DFT results

When BN (P63/mmc, no. 194) (initially NiAs-type) is calculated with HSE06, the calculated smallest direct gap is 6.455 eV. When BN (hexagonal (layered), P63/mmc) is measured, the smallest direct gap is 6.42 eV (film, 300 K, photocurrent excitation spectroscopy).
When zinc-blende InN is calculated with PET-OMAD-S+D3(BJ) (machine-learned potential) (remark: without LO-TO splitting), the highest zone-center phonon is 469 cm⁻¹. As measured, InN (F-43m) has a highest zone-centre phonon of 457 cm⁻¹ (film, Raman scattering).
We ran PBE on AgHF2 (R-3m, no. 166) and found that its volume is 15 Å³ per atom.
When Zr3Si5C8 (P-4) (+1% biaxial strain in the (100) plane) is calculated with LDA, the energy relative to the unstrained cell is 1.580 meV/atom and the mean in-plane stress, positive in tension is 2.232 GPa.
When a sheet of Sn2CO2 (+6% biaxial strain in its plane) is calculated with MACE-MPA-0+D3(BJ) (machine-learned potential) (remark: without LO-TO splitting), the highest zone-center phonon is 503 cm⁻¹.
We ran PBE on Sr2MgReO6 (Fm-3m, no. 225) and found that its lattice constant a is 7.973 Å, its density is 6.314 g/cm³, its mean distance to the nearest neighbour is 2.123 Å, its shortest distance from Re to its first shell of neighbours is 1.935 Å and its longest distance from Re to its first shell of neighbours is 1.935 Å.
We ran PET-OMat-S (machine-learned potential) on InGaAlSb3 (P3m1, no. 156) and found that its bulk modulus is 42 GPa.
We ran PET-OMat-S (machine-learned potential) on Zr2RuN3 (P-3m1, no. 164) and found that its lowest optical phonon at the zone centre (negative if imaginary) is 108.0 cm⁻¹.
When A-type Lu2O3 (P-3m1, no. 164) (+1.5% (0001) biaxial strain, out-of-plane dimension fixed) is calculated with LAK, the calculated band gap is 4.3 eV. As measured, unstrained Lu2O3 (Ia-3) has a band gap of 5.5 eV (optical edge).
When K2SbNbO6 (Pm, no. 6) (+1.5% [100]/[010] shear strain) is calculated with PBE0@PBE, the calculated band gap is 3.2 eV.
We ran PET-OMat-S (machine-learned potential) on Zr2Ni (I4/mcm, no. 140) (+1.2% biaxial strain parallel to (001)) and found that its energy relative to the unstrained cell is 2.904 meV/atom and its mean in-plane stress, positive in tension is 2.147 GPa.
When Nb4NiSi3 (I4/mcm) is calculated with PBE, the lattice constant a is 9.917 Å and the lattice constant c is 4.940 Å.
We ran r²SCAN on Mn2Zn2Ga2O7 (P63/mmc, no. 194) and found that its magnetic moment is 0.8 μB per atom.
When cubic ZrO2 is calculated with PBE, the volume is 11 Å³ per atom. In the lab, it shows a volume of 10.99 Å³/atom (diffraction).
When In2AlSb3 (I-4m2) is calculated with PBE+D3(BJ), the volume is 33 Å³ per atom.
When Zr5CuPb3 (P63/mcm, no. 193) (pressure: 2 GPa) is calculated with r2SCAN+SOC, the density of states within about 0.4 eV of the Fermi level is 0.721 states/eV per atom.
We ran PBEsol on NaCu3S2 (C2/m, no. 12) (remark: doubtful) and found that its lattice constant c is 8.034 Å.
When CeOSe (F-43m, no. 216) is calculated with r²SCAN (remark: doubtful), the electron effective mass is 3.73 electron masses.
When wurtzite Si0.5Ge0.5 (P63mc, no. 186) (under uniaxial strain of -1.2% in the [11-20] direction) is calculated with BLYP, the energy relative to the unstrained cell is 1.462 meV/atom and the uniaxial stress, positive in tension is -1.665 GPa.
When Cu7Zn (P2/m, no. 10) (uniaxial ε_[100] = -3%, ε⊥ = 0) is calculated with PBEsol (remark: doubtful), the energy relative to the unstrained cell is 8.960 meV/atom.
When KNaMgF4 (I4mm, no. 107) (-3.6% (001) biaxial strain, out-of-plane dimension fixed) is calculated with PBEsol, the calculated band gap is 6.5 eV.
We ran MACE-MPA-0 (machine-learned potential) on BaSrNb2O6 (Fm-3m) (remark: without LO-TO splitting) and found that its highest zone-center phonon is 657 cm⁻¹.
We ran PBE on GaSc2BN4 (Pm) and found that its volume is 12 Å³ per atom.
We ran PBE+D4 on LiF (pressure: 6 GPa) and found that its volume is 8 Å³ per atom. In experiments on LiF (Fm-3m) at ambient pressure, the volume is 8.17 Å³/atom (diffraction).